First-principles data

- ordered InTe₀.₅Se₀.₅ (space group P-6m2): PET-OMAD-S+D3(BJ) (machine-learned potential) G_H 16.36 GPa, isotropic Young's modulus in the Voigt–Reuss–Hill (VRH) scheme 41.80 GPa, stiffness matrix element C11 60.41 GPa, stiffness matrix element C12 24.90 GPa, stiffness matrix element C13 17.08 GPa, stiffness matrix element C33 47.17 GPa
- Ag₄NaI₅ (space group I4/mmm): PBEsol G_H 12.61 GPa, isotropic Young's modulus in the Voigt–Reuss–Hill (VRH) scheme 34.11 GPa, stiffness matrix element C11 53.52 GPa, stiffness matrix element C12 33.21 GPa, stiffness matrix element C13 26.78 GPa
- TaNb6Ag (space group Pm-3): PBEsol G_H 56.89 GPa, isotropic Young's modulus in the Voigt–Reuss–Hill (VRH) scheme 154.8 GPa, stiffness matrix element C11 275.7 GPa, stiffness matrix element C12 139.0 GPa, stiffness matrix element C44 50.29 GPa, polycrystalline Poisson's ratio ν (Hill average) 0.360
- Cu₃AsTe₂Se₂ (space group C2): MACE-MPA-0 (machine-learned potential) G_H 12.22 GPa, isotropic Young's modulus in the Voigt–Reuss–Hill (VRH) scheme 33.69 GPa, polycrystalline Poisson's ratio ν (Hill average) 0.379, longitudinal sound speed in the polycrystalline material 3.316 km s⁻¹, transverse wave speed c_T in a polycrystalline solid 1.465 km s⁻¹, Debye temperature from elastic wave velocities 168.9 K
- Al₂CuSi (space group P6₃/mmc): SevenNet-l3i5 (machine-learned potential) (remark: doubtful: it relaxed to a cell whose proportions differ from the given one's by over 8%) G_H 7.49 GPa, isotropic Young's modulus in the Voigt–Reuss–Hill (VRH) scheme 21.66 GPa, stiffness matrix element C11 136.5 GPa, stiffness matrix element C12 124.0 GPa, stiffness matrix element C13 68.43 GPa, stiffness matrix element C33 48.83 GPa
- Sn (space group Cmcm): PET-OMAD-S (machine-learned potential) G_H 13.69 GPa, isotropic Young's modulus in the Voigt–Reuss–Hill (VRH) scheme 36.31 GPa, polycrystalline Poisson's ratio ν (Hill average) 0.326, Vickers hardness (empirical model) 2.067 GPa, longitudinal sound speed in the polycrystalline material 3.181 km s⁻¹, transverse wave speed c_T in a polycrystalline solid 1.617 km s⁻¹ [experiment: Sn (I41/amd): shear modulus 17.2 GPa, Young's modulus 50 GPa (293 K, annealed), Poisson's ratio 0.36, Knoop hardness 7.1 kgf/mm², or 0.0696 GPa (100 g load, mechanically polished), transverse speed of sound 1.67 km/s (polycrystal, 295 K); Sn (white, I41/amd): longitudinal speed of sound 3.3 km/s (298 K)]
- PdNbGe (space group P6₃/mmc): SevenNet-0 (machine-learned potential) G_H 40.24 GPa, isotropic Young's modulus in the Voigt–Reuss–Hill (VRH) scheme 112.4 GPa, stiffness matrix element C11 240.6 GPa, stiffness matrix element C12 168.5 GPa, stiffness matrix element C13 141.2 GPa, stiffness matrix element C33 243.1 GPa
- AlIn₂Sc (space group I-4m2): SevenNet-0 (machine-learned potential) G_H 12.46 GPa, isotropic Young's modulus in the Voigt–Reuss–Hill (VRH) scheme 35.24 GPa, stiffness matrix element C11 80.85 GPa, stiffness matrix element C12 74.02 GPa, stiffness matrix element C13 52.94 GPa, stiffness matrix element C33 93.65 GPa